First-principles data

crystal, space group, system, method, remark, result, measured
ScIrCo2, P4/mmm, -, HSE06, doubtful: it includes the strain energy of another functional's geometry, energy of formation 0.07 eV/atom, -
PdGeS4, P2/m, -, MS1, doubtful, hole mass (harmonic mean over directions) 1.056 m_e, -
BeZnSeTe, Pmm2, -, PBEsol, -, volume 22.1 Å³/atom, -
MgInFeCl6, P312, -, MACE-MPA-0 (machine-learned potential), -, energy of formation -1.24 eV/atom, -
CdHgZn6Te8, Cm, uniaxial strain ε = +3% along [010], PET-OMAD-S (machine-learned potential), -, volume 29.9 Å³/atom, -
MgLa2Cu3Al4, P-4m2, -, r2SCAN, -, volume 19.9 Å³/atom, -
In2Ga2AlSb5, C222, -, PET-OMat-S+D3(BJ) (machine-learned potential), -, bulk modulus 46 GPa, -
AlScGe2O7, C2, -, HSE06, doubtful: it includes the strain energy of another functional's geometry, energy of formation -2.53 eV/atom, -
CaAl2Te4, I422, "(110) biaxial strain, ε∥ = +3%, ε⊥ = 0", HSE06, -, calculated band gap 2.08 eV, -
HfPtCuIn, F-43m, -, PBEsol, -, lowest optical phonon at the zone centre (negative if imaginary) 98.21 cm⁻¹, -
CuNbO3, P21/c, "(001) biaxial strain, ε∥ = +2%, ε⊥ = 0", HSE06, -, calculated band gap 1.98 eV, unstrained CuNbO3 (C2/m): band gap = 2.0 eV
BaSrCaFeO6, P42/mmc, -, HSE06, "doubtful: the run may have ended in a false, metastable or unconverged electronic or spin state", density of states within about 0.4 eV of the Fermi level 0.218 states/eV per atom; spin polarisation near the Fermi level -93.42 %, -
Rb2PtC6N6, P-31m, -, GW (G0W0@HSE06), -, calculated band gap 9.77 eV, -
cadmium metastannate, R-3, external pressure of 10 GPa, r2SCAN, -, mean electron mass 0.22 m_e, -
CaZrO3, I4/mcm, -, mBJ, -, calculated smallest direct gap 4.793 eV, -
Al2AsSb, Aem2, same cell size and shape as Ga2AsSb, r2SCAN, -, mean distance to the nearest neighbour 2.506 Å; mean distance from the Al site to its 4 nearest neighbours 2.558 Å, -
TiMoAs2, Pmc21, uniaxial strain ε = +2% along [001], WC, -, calculated band gap 0.00 eV, -
CoNiAl2, P21/m, -, PBEsol, -, lowest optical phonon at the zone centre (negative if imaginary) 115.7 cm⁻¹, -
In6AlAsP2Sb4, Cm, -, PET-MAD-S 1.6 (machine-learned potential), -, shear modulus (Hill average) 24.69 GPa; Young's modulus (Hill average) 63.76 GPa; Poisson's ratio (Hill average) 0.291; Vickers hardness (empirical estimate) 3.728 GPa; longitudinal speed of sound in a polycrystal 3.984 km/s; transverse speed of sound in a polycrystal 2.163 km/s, -
oxide argyrodite Li6PO5Br, -, (001)-plane biaxial strain: +1.5%, PBEsol, -, volume 11.1 Å³/atom, -
Lu4SnTe4, C2/m, -, r2SCAN, -, volume 31.3 Å³/atom, -
diiron boride, I4/mcm, (001)-plane biaxial strain: -1.2%, PBEsol, -, volume 8.5 Å³/atom, unstrained Fe2B (I4/mcm): volume = 9.24 Å³/atom (diffraction)
C8H9NSe, P-1, -, r2SCAN+D3(BJ), -, lattice constant a 6.127 Å; lattice constant b 7.895 Å; lattice constant c 8.519 Å; density 1.683 g/cm³; mean distance to the nearest neighbour 1.150 Å; shortest distance from C to its first shell of neighbours 1.083 Å, -
VTe, Cmcm, +1% biaxial strain in the (001) plane, HSE06, -, net moment 0.00 μB/atom, -
monoclinic Pt3Si, -, (001)-plane biaxial strain: +1.5%, r2SCAN-L, -, calculated band gap 0.00 eV, -
CoIn, Pm-3m, -, PBEsol, -, density of states within about 0.2 eV of the Fermi level 0.689 states/eV per atom; mean Fermi velocity 3.347 10⁵ m/s; spin polarisation near the Fermi level 32.05 %; shear modulus (Hill average) 55.41 GPa; Young's modulus (Hill average) 148.0 GPa; elastic constant C11 184.2 GPa, -
IrCo3, Pm-3m, same cell size and shape as IrPd3, rMS-RPBEl, -, net moment 1.74 μB/atom, -
GdLiS2, R-3m, -, MS1, -, net moment 1.75 μB/atom, -
CaSrCrSnO6, F-43m, -, PBEsol, -, density of states within about 0.2 eV of the Fermi level 0.416 states/eV per atom; spin polarisation near the Fermi level 100 %; largest spin moment on one atom 1.890 μB, -
Mn3Sn, Fm-3m, -, PBEsol, not the ground state, orbital moment of the most magnetic element 0.009 μB, -
Mg2AgAlSe4, I-42m, -, HSE06, -, lowest optical phonon at the zone centre (negative if imaginary) 49.62 cm⁻¹, -
AsSeBr, P3m1, -, HSE06+D3, -, volume 26.1 Å³/atom, -